Calculated properties

[DFT (PBEsol)] anatase-type O2Zr (I4_1/amd), uniaxial [001] strain of +3%: energy relative to the unstrained structure = 4.720 meV atom⁻¹, stress along the uniaxial loading direction (positive for tension) = 3.703 GPa
[DFT (PBE)] rhombohedral Cu2PSe (R-3m): heat of formation = 0.06 eV per atom
[optB88-vdW] trigonal Ga2Li2SSe3 (P3m1): volume = 21.1 Å³/atom
[DFT (PBEsol)] orthorhombic Cl2Pb: unit cell dimension a = 7.546 Å, lattice parameter b = 4.486 Å, unit-cell parameter c = 9.075 Å, ρ = 6.013 g/cc, mean NN distance = 2.848 Å, shortest bond length from Cl to its first coordination sphere = 2.830 Å; vs experimental value: a = 7.605 Å (compiled crystal data, on the paper's own axes), density 5.85 g/cm³ (293 K)
[DFT (PBE)] hexagonal Ga3N8V3 (P-6), biaxial ε∥ = +2%, (0001) plane (remark: doubtful): DOS within ~0.4 eV of EF = 0.156 states/eV per atom
[DFT (PBEsol)] trigonal Al3N6Sc2Y (P3m1): theoretical smallest valence-to-conduction band gap at the same k-point = 1.272 eV
[HSE06@PBE] trigonal AlGa2N3 (P3m1), at p = 8 GPa: theoretical smallest valence-to-conduction band gap at the same k-point = 3.991 eV; vs experimental value: AlGa2N3 (alloy, P63mc): band gap 4.09 eV (film, photoluminescence peak)
[hybrid DFT (HSE06)] Se2Sn, two-dimensional (2D) nanosheet, +6% equibiaxial in-plane strain: E_vac − E_VBM = 6.95 eV
[DFT (PBEsol)] orthorhombic C5GeSn6 (Pmm2): volume = 17.5 Å³/atom
[PET-OMat-S (machine-learned potential)] rhombohedral C2MnNiO6 (R-3) (remark: without LO-TO splitting): top zone-centre optical mode = 1392 1/cm
[PET-MAD-S 1.6 (machine-learned potential)] orthorhombic AlIn3N6Sc2 (Amm2), uniaxial [010] strain of +1.5%: energy relative to the unstrained structure = 1.934 meV atom⁻¹, stress along the uniaxial loading direction (positive for tension) = 3.427 GPa
[HSE06@PBE] rhombohedral Al3GaO6 (R3): theoretical energy gap = 6.32 eV; vs experimental value: Al3GaO6 (alloy, R-3c): band gap 7.88 eV (film, XPS energy-loss onset)